compound & symmetry & method & remark & volume [Å³/atom] & measured \\
\hline
zinc blende gallium mononitride & F$\bar{4}$3m & BLYP & - & 12.3 & GaN (P63mc): volume = 11.52 Å³/atom (diffraction) \\
tetragonal In$_{2}$GaPSb$_{2}$ & I$\bar{4}$m2 & vdW-DF-cx & - & 29.7 & - \\
tetragonal Fe$_{2}$Co$_{6}$PdPtNi$_{6}$ & I$\bar{4}$2m & PET-OMat-S (machine-learned potential) & - & 11.6 & - \\
cubic inverse perovskite Ca$_{3}$GeO & - & r2SCAN meta-GGA & - & 21.0 & volume = 21.14 Å³/atom (diffraction) \\
Y4P2Se3 & P-6m2 & PET-MAD-S 1.6 (machine-learned potential) & - & 27.3 & - \\
W4Ni & Fmmm & EAM (force field) & - & 15.2 & - \\
orthorhombic NbV$_{2}$SnO$_{8}$ & Immm & PET-OMat-S (machine-learned potential) & - & 11.5 & - \\
orthorhombic Mo$_{3}$Al & Immm & DFT (PBE) & - & 15.6 & - \\
monoclinic Ga$_{3}$AlP$_{3}$Sb & Cm & MACE-MPA-0+D3(BJ) (machine-learned potential) & - & 22.0 & - \\
tetragonal GdFe$_{2}$Sb$_{2}$ & I4/mmm & DFT (PBE) & - & 21.1 & - \\
orthorhombic TaNb$_{3}$Se$_{16}$I$_{2}$ & I222 & MACE-MPA-0 (machine-learned potential) & - & 28.7 & - \\
tetragonal Ag$_{2}$CuNiIn$_{8}$ & P422 & DFT (PBEsol) & - & 20.1 & - \\
monoclinic AgAlSSe & Cc & DFT (PBEsol) & - & 22.3 & - \\
monoclinic Os$_{2}$CrFeSb$_{6}$As$_{2}$ & Cm & DFT (PBE) & doubtful & 21.1 & - \\
trigonal Ni$_{2}$Ga$_{3}$ & P$\bar{3}$m1 & DFT (PBE) & - & 14.2 & volume = 13.89 Å³/atom (diffraction) \\
alpha-cristobalite germanium oxide & - & DFT (PBEsol) & - & 14.9 & GeO2 (P42/mnm): volume = 9.21 Å³/atom (diffraction) \\